Calculated properties

Q: What does r2SCAN+rVV10, corrected for spin-orbit coupling give for tetragonal Ta₅Ge₃ (I4/mcm, no. 140)?
A: The formation energy is -0.45 eV/atom.

Task: estimate the G0W0 from r2SCAN, plus r2SCAN's shift by spin-orbit coupling result for Ba2YInTe5 (Cmc21) (on the r2SCAN+rVV10 structure).
Answer: calculated band gap 1.57 eV
When Ba2YInTe5 (Cmc21) is measured, the band gap is 1.36 eV (powder, diffuse reflectance).

Q: What does BLYP give for hexagonal ReB₄ (P6₃/mmc, no. 194)?
A: The formation energy is -0.11 eV/atom.

Q: What does optB86b-vdW give for orthorhombic TiOBr (Pmmn, no. 59)?
A: The magnetic moment is 0.00 μB/atom.